Computed values

formula; space group; case; method; remark; result; lab value
NaCaAlF6; P321, no. 150; -; r2SCAN; -; magnetic moment 0.0 μB per atom; -
(211) cubic BaMoO3 surface; -; -; PBEsol; -; surface energy 1.4 J/m²; -
LiCoN; Pmma, no. 51; -; r2SCAN; -; "density 4.14 g/cm³; energy above competing phases 88 meV/atom; cohesive energy 3.88 eV/atom; states at Fermi level 0.10 per eV per atom"; -
AgCuGeSe3; Cc, no. 9; -; HSE06; -; "theoretical least direct gap 0.57 eV; density 5.59 g/cm³; energy above competing phases 10 meV/atom"; -
FeAsSe; P21/c; -; HSE06; -; "theoretical least direct gap 1.78 eV; theoretical band gap with spin-orbit coupling 1.69 eV"; band gap 0.6 eV (arsenopyrite type, ceramic, thermal gap, from data at 600-900 K, resistivity versus temperature), band gap 0.6 eV (Arrhenius slope of resistivity)
211 MAX phase Ta2AlC; -; Va(Al)× center, Al-rich limit; r2SCAN; -; formation energy 3.0 eV; -
Cd2ZnSe3; Imm2, no. 44; -; r2SCAN; -; electronic permittivity by r2SCAN 6.54; -
Li5Mn9TiO20; P-1; -; r2SCAN+U; the magnetic order is undecided; magnetic moment 0.2 μB per atom; -
(0001) Ta2Mn3Ir surface; P63/mmc, no. 194; -; r2SCAN; -; surface energy 2.7 J/m²; -
Sr4Se3; R-3m, no. 166; -; r2SCAN+rVV10; -; formation energy -2.0 eV per atom; -
Sr2MgTeO6; C2/m; (110) surface; HSE06, as a correction to r2SCAN+rVV10; about 2.4 eV more on a face of like energy; "ionisation energy by HSE06 5.33 eV; electron affinity by HSE06 at the most stable face 0.31 eV"; -
Ta3Re; Fm-3m; (110) surface; r2SCAN; -; adsorption energy of whole H2O in r2SCAN -0.86 eV; -